crystal; space group; case; functional; remark; result; experiment
LaPdBi2; -; (101)-cut slab, ≈8-Å-thick layer, indices in the ordered crystal's lattice basis; HSE06; -; DOS within ~0.2 eV of EF 0.505 states/eV per atom; -
LiHoSe2; R-3m; -; optPBE-vdW; -; largest on-site spin moment 3.736 μ_B; -
SnSi2Ge3; P-4m2; point defect V_Si⁰ (site 1 of 2), 24-atom simulation cell, with respect to the elemental phases; r²SCAN; -; energy of formation 2.9 eV; -
Ni2CuIn; I-4m2; -; r²SCAN; -; "lattice parameter a 3.760 Å; cell length c 7.324 Å"; -
Mn2ZnGa; P4/mmm; point defect Ga_Mn⁰, periodic cell with 32 atoms; r²SCAN; -; "DOS within ~0.4 eV of EF 0.530 states/eV per atom; spin polarisation of the electronic states near the Fermi level -30.26 %; largest on-site spin moment 3.646 μ_B"; -
SnGeTe3; P-31m; -; r2SCAN+rVV10; -; DOS within ~0.4 eV of EF 0.320 states/eV per atom; -
Y2MnAsO8; I-4m2; (100) surface plane, film 10.6 angstroms in thickness; PBEsol; -; largest on-site spin moment 1.430 μ_B; -
Mg5Cu; -; (10-10)-cut slab, film thickness ca. 9 Å, Miller–Bravais indices {11-20} in the hexagonal parent, Ag substitution at the outermost Mg positions; r²SCAN; doubtful; work function 4.2 eV; -
AgSbSe3; C2/m; (100) surface plane, film 6.8 angstroms in thickness; PBEsol; -; surface energy per unit area 0.1 J m-2; -
potassium astatide (KAt); Fm-3m; (001) surface plane, film 14.4 angstroms in thickness; r2SCAN+D3(BJ)-ATM; -; VBM depth below vacuum 5.7 eV; -
KYO2; P63/mmc; neutral O interstitial, 32-atom cell; HSE06; -; "theoretical width of the largest electronic gap close to EF 5.467 eV; theoretical occupied-unoccupied gap 5.467 eV"; -
IrCo2Ni; P4/mmm; -; PBEsol; -; ΔHf 0.0 eV/atom; -
trimagnesium dibismuthide (Mg3Bi2); R-3c; (0001) surface plane, film 14.3 angstroms in thickness; PET-MAD-S 1.6 (machine-learned potential); -; surface energy per unit area 0.4 J m-2; -
MgCuPI; Pmm2; point defect V_P⁰, 32-atom simulation cell, with respect to the elemental phases; PBEsol; -; energy of formation 0.3 eV; -
Zr4AsSeS4; Cm; -; r2SCAN+D3(BJ)-ATM; doubtful: it includes the strain energy of another functional's geometry; mixing enthalpy with respect to C2/m Zr4AsSe5 and C2/m Zr4AsS5 -6.397 meV atom⁻¹; -
PrCoGe; P4/nmm; -; r²SCAN; -; "DOS within ~0.4 eV of EF 1.093 states/eV per atom; spin polarisation of the electronic states near the Fermi level 53.49 %; largest on-site spin moment 1.943 μ_B"; -
Zr6GaBi2; P-62m; (10-10) surface, 13.3 Å film; optPBE-vdW; -; DOS within ~0.2 eV of EF 0.967 states/eV per atom; -
HfTe4; P4/mcc; -; LDA; -; DOS within ~0.4 eV of EF 0.280 states/eV per atom; -
NbTi2TeSe5; Cm; -; rVV10; -; atomic volume 24 Å^3/atom; -
SrZnO2; Cmcm; -; WC; -; atomic volume 14 Å^3/atom; SrZnO2 (Pnma): volume = 13.90 Å³/atom (diffraction)
ordered Na0.5Li0.5YF4; Cmcm; -; HSE06; -; ΔHf -3.9 eV/atom; -
MgNi2In4; R-3m; point defect Co_Ni, 1-in-8 replacement; LDA; -; DOS within ~0.4 eV of EF 0.525 states/eV per atom; -
α-uranic oxide; P-3m1; (10-10) surface plane, film 19.5 angstroms in thickness; r2SCAN+D3(BJ); -; EA 5.6 eV; -
SbBO3; -; Ti substituting for Sb in a sheet, 1 in 6; HSE06; -; "theoretical width of the largest electronic gap close to EF 3.368 eV; theoretical occupied-unoccupied gap 3.368 eV; total magnetic moment per cell 1 μ_B; largest on-site spin moment 0.671 μ_B"; -
SrMgZn2F8; Cmmm; (010) surface plane, film 3.5 angstroms in thickness; vdW-DF; -; VBM depth below vacuum 6.7 eV; -
FrKCl2; R-3m; (11-20) surface plane, film 9.3 angstroms in thickness; r2SCAN+D3(BJ); -; EA 1.1 eV; -
CuGaOS; P21/c; (001) surface plane, film 5.9 angstroms in thickness; r²SCAN; -; surface energy per unit area 0.7 J m-2; -
Rb10CuAuO4Te2; I4/mmm; -; r²SCAN; -; "median photon energy hν for optical transitions 5.920 eV; mixing enthalpy with respect to P4/mmm Rb5CuO2Te and P4/mmm Rb5AuO2Te 0.520 meV atom⁻¹"; -
PtNi4CuAl4; Amm2; -; PBEsol; -; lowest zone-center optical phonon frequency (negative if imaginary) 86.92 1/cm; -
Mo3N2; R-3c; -; PET-OMAD-S (machine-learned potential); -; "elastic stiffness c44 130.3 GPa; ν_VRH 0.316; polycrystalline longitudinal sound velocity 7.071 km s⁻¹; polycrystalline shear wave velocity 3.668 km s⁻¹; ΘD (elastic) 548.7 K"; -
LuCd; -; (110) film, about 13 Å thick, with In for the outermost Cd; r²SCAN; -; work function 4.0 eV; -
ordered Cd0.75Hg0.25Se; Pmn21; (010) surface plane, film 14.9 angstroms in thickness; vdW-DF2; -; EA 5.3 eV; -